Simulation summary

PbSn2ZnSe2S2 [Cm] by LDA → mean atomic volume 25 A^3/atom
tetragonal Ni₄Se₃O [I4̄2m] by PET-MAD-S 1.6 (machine-learned potential) → mean atomic volume 15 A^3/atom
tetragonal dihafnium silicide (Hf₂Si) [I4/mcm] by AM05 → mean atomic volume 18 A^3/atom
In4P3As [Amm2] by optB86b-vdW → mean atomic volume 27 A^3/atom
orthorhombic ditantalum pentoxide (Ta₂O₅) [Cmmm], pressurized to 3 GPa by PET-OMAD-S (machine-learned potential) → mean atomic volume 14 A^3/atom [expt.: Ta2O5 (Pmmm) at ambient pressure: volume 12.73 Å³/atom (diffraction)]
monoclinic Cs₂Li₂Cd₂Te₃Se [C2] by HSE06 → mean atomic volume 33 A^3/atom
In3Al3Sb2As4 [P3m1] by GGA-PBEsol → mean atomic volume 28 A^3/atom
Zr3O [R-3c] by rev-vdW-DF2 → mean atomic volume 18 A^3/atom [expt.: volume 17.83 Å³/atom (diffraction)]
rhombohedral barium zirconium oxide (BaZrO₃) [R3̄c] by HSE06 (remark: doubtful) → mean atomic volume 15 A^3/atom [expt.: BaZrO3 (Pm-3m): volume 14.73 Å³/atom (diffraction)]
rhombohedral Co₂Ge₂STe₃ [R3m] by r²SCAN → mean atomic volume 22 A^3/atom
monoclinic HgTlGaSnBr₄ [Cm] by GGA-PBEsol → mean atomic volume 30 A^3/atom
tetragonal RbNa₂CuS₂ [I4/mmm] by HSE06 → mean atomic volume 27 A^3/atom
tetragonal FrCsAt₂ [P4/mmm], (001) biaxial strain, ε = -0.8% by GGA-PBEsol → mean atomic volume 50 A^3/atom
orthorhombic K₂CuAs [Cmcm] by optB88-vdW → mean atomic volume 28 A^3/atom
NiIn2 [Fm-3m] by LDA → mean atomic volume 19 A^3/atom
CsK2InCl6 [R3], +2% biaxial strain in the (0001) plane by GGA-PBEsol → mean atomic volume 34 A^3/atom
CsCl-type rhodium aluminide, (110) biaxial strain, ε = -3% by LDA → mean atomic volume 12 A^3/atom
LuSnSbTe4 [R3m] by r²SCAN+rVV10 → mean atomic volume 32 A^3/atom
CuPt-ordered InAlP2 [R3m] by r²SCAN+rVV10 → mean atomic volume 23 A^3/atom
orthorhombic Ca₂MgPAs [Cmc2₁] by LDA → mean atomic volume 23 A^3/atom
hexagonal TiSi₂C₃ [P6₃mc] by GGA-PBEsol → mean atomic volume 11 A^3/atom
orthorhombic IrCoCu₂Al₄ [Cmm2] by PET-OMat-S (machine-learned potential) → mean atomic volume 13 A^3/atom
rhombohedral CaPdCuZn [R3m] by r²SCAN → mean atomic volume 19 A^3/atom
orthorhombic elemental sulfur (S) [Cmcm], pressurized to 4 GPa by HSE06+D3 → mean atomic volume 20 A^3/atom [expt.: S (Fddd) at ambient pressure: volume 25.52 Å³/atom (diffraction)]